Calculated properties

| Formula | Symmetry | System | Theory | Remark | Volume [Å³/atom] | measured |
|---|---|---|---|---|---|---|
| indium monoantimonide (InSb) | No. 63 | - | PBEsol | - | 27 | InSb (F-43m): volume = 34.12 Å³/atom (diffraction) |
| ω-titanium | - | -0.5% strain applied along the [0001] axis | HSE06 | - | 17 | unstrained Ti (P63/mmc): volume = 17.66 Å³/atom (diffraction) |
| Ti3CoPd2Ge3 | No. 38 | biaxially strained by +1% in the (001) plane | PET-OMat-S (machine-learned potential) | - | 15 | - |
| AgAlS2 | P3m1 | -0.5% uniaxial strain along [11-20] | HSE06 | - | 18 | unstrained AgAlS2 (P3m1): volume = 18.14 Å³/atom (diffraction) |
| PtPdSi2 | No. 11 | - | PBEsol | - | 15 | - |
| TaNi4 | No. 87 | - | PBEsol | - | 12 | - |
| La12Zn3Al | No. 123 | - | PBEsol | - | 29 | - |
| MoSn3S6Se2 | C2/m | - | r2SCAN | - | 24 | - |
| Fe2Mo | No. 194 | biaxially strained by -0.75% in the (11-20) plane | EAM (force field) | - | 13 | - |
| MnFe2Pt2Ni | No. 123 | - | PBEsol | not the ground state | 13 | - |
| Ga4SiC4 | P63mc | - | HSE06 | - | 12 | - |
| C8H6Br4 | No. 2 | - | rVV10 | - | 14 | volume = 14.70 Å³/atom (100 K, diffraction) |
| Sm6O6TeS2 | P-31m | - | MACE-MPA-0 (machine-learned potential) | - | 19 | - |
| In3Ga3PAs5 | No. 146 | - | r2SCAN | - | 25 | - |
| Rb4NaInLi2Te4 | I-42m | - | HSE06 | - | 37 | - |
| FeTi2S4 | No. 216 | biaxially strained by +3% in the (111) plane | PET-OMat-S (machine-learned potential) | - | 19 | - |
| MnFeAl | I4mm | - | SevenNet-l3i5 (machine-learned potential) | doubtful: it relaxed to a cell whose proportions differ from the given one's by over 8% | 12 | - |
| Ni3Cu7 | Cm | - | r2SCAN | - | 11 | - |
| potassium hexafluorophosphate (KPF6) | No. 148 | - | PBEsol | - | 14 | KPF6 (Pa-3): volume = 14.32 Å³/atom (diffraction) |
| Ag7Pt2 | No. 139 | - | PET-OMat-S (machine-learned potential) | - | 17 | - |
| CoAg6Al | No. 123 | - | PBEsol | - | 16 | - |
| Lu6Se5 | No. 12 | - | PBEsol | - | 22 | - |
| Na2MnF6 | No. 162 | without spin polarization | r2SCAN | - | 12 | - |
| NbCoCu4 | No. 216 | - | HSE06 | doubtful: a missing or small moment may come from starting with too little spin, or none | 12 | - |